Calculated properties

Compound  Space group  System  Functional  Remark  Result  measured
SnReS3Te  #156  -  PBE+D3(BJ)  -  volume 21.6 Å³/atom  -
TiVO4  #47  -  PBEsol  -  density of states within about 0.4 eV of the Fermi level 0.396 states/eV per atom; spin polarisation near the Fermi level 89.07 %; largest spin moment on one atom 0.814 μB  -
L10 CoPt  -  -  WC  -  density of states within about 0.2 eV of the Fermi level 1.093 states/eV per atom; mean Fermi velocity 3.987 10⁵ m/s; spin polarisation near the Fermi level -60.19 %; largest spin moment on one atom 1.844 μB  ordered moment = 1.7 μB (for Co, on a powder)
SrCu2TiSe4  #40  -  PET-OMAD-S (machine-learned potential)  -  lowest optical phonon at the zone centre (negative if imaginary) 37.80 cm⁻¹  -
K4CoSb2  #20  -  PBE  -  formation energy -0.18 eV/atom  -
ScGaAl2O6  #146  +0.5% uniaxial deformation along [0001]  PBEsol  doubtful  hole mass (harmonic mean over directions) 2.295 m_e  -
Ni4Ge8Si  I41/a  -  PBE  -  formation energy 0.02 eV/atom  -
Cd5SeTe4  Imm2  -  r²SCAN  -  density 5.641 g/cm³; mean distance to the nearest neighbour 2.768 Å; lattice constant a 4.582 Å; lattice constant b 22.91 Å; lattice constant c 6.459 Å; mean distance from the Cd site to its 4 nearest neighbours 2.804 Å  -
TaWSe4  #187  -  rev-vdW-DF2  -  formation energy -0.67 eV/atom  -
Pb2SnTiO6  #225  (001) biaxial strain, ε = -1.5%  PET-MAD-S 1.6 (machine-learned potential)  -  volume 12.6 Å³/atom  -
CdHgSSe  #156  +2% biaxial strain parallel to (0001), zero out-of-plane strain  PBE0  -  theoretical smallest direct gap 1.176 eV  -
HfZr5N6  #12  -  PBE  -  density of states within about 0.4 eV of the Fermi level 0.322 states/eV per atom  -
Sb  Pm-3m  -  PET-OMAD-S (machine-learned potential)  -  volume 28.7 Å³/atom  volume = 31.55 Å³/atom (diffraction)
Mg5Hg2SeTe6  #44  -  PET-MAD-S 1.6+D3(BJ) (machine-learned potential)  -  volume 32.4 Å³/atom  -
TiPd2Ir  #225  -  MS2  -  theoretical band gap 0.00 eV  -
WZrSiGe  #25  -  r²SCAN  -  density 9.195 g/cm³; mean distance to the nearest neighbour 2.559 Å; lattice constant a 3.516 Å; lattice constant b 7.825 Å; lattice constant c 4.933 Å; mean distance from the Zr site to its 12 nearest neighbours 2.975 Å  -
NaCl-type MgSe  -  (111) biaxial strain, ε = +1.2%  PBE  -  volume 21.2 Å³/atom  -
alpha-quartz GeO2  -  (0001) biaxial strain, ε = -1.2%  rigid-ion Morse (force field)  -  energy relative to the unstrained cell 0.592 meV/atom; mean in-plane stress, positive in tension -0.485 GPa  -
Au6GaSb  #25  -  LDA  -  density of states within about 0.2 eV of the Fermi level 0.323 states/eV per atom  -
α-BeO  -  +3% uniaxial deformation along [0001]  HSE06@PBE  -  theoretical band gap 9.18 eV  unstrained BeO (wurtzite, P63mc): band gap = 10.6 eV
Nb3ZrO8  #65  (010) biaxial strain, ε = +1.2%  r²SCAN  -  lattice constant a 7.166 Å; lattice constant b 9.911 Å; lattice constant c 3.583 Å; density 6.499 g/cm³; mean distance to the nearest neighbour 2.165 Å; shortest distance from Zr to its first shell of neighbours 2.196 Å  -
As2Se3  -  two-dimensional crystal, uniaxial strain of +2.4% parallel to the shortest primitive vector  PBEsol  -  energy relative to the unstrained cell 3.601 meV/atom; uniaxial stress, positive in tension 1.400 N/m  -
ZrHfO4  #115  -  GW (G0W0 from PBE)  -  theoretical band gap 5.83 eV  -
WReS4  #187  1.5 GPa  rev-vdW-DF2  -  density of states within about 0.2 eV of the Fermi level 0.592 states/eV per atom  -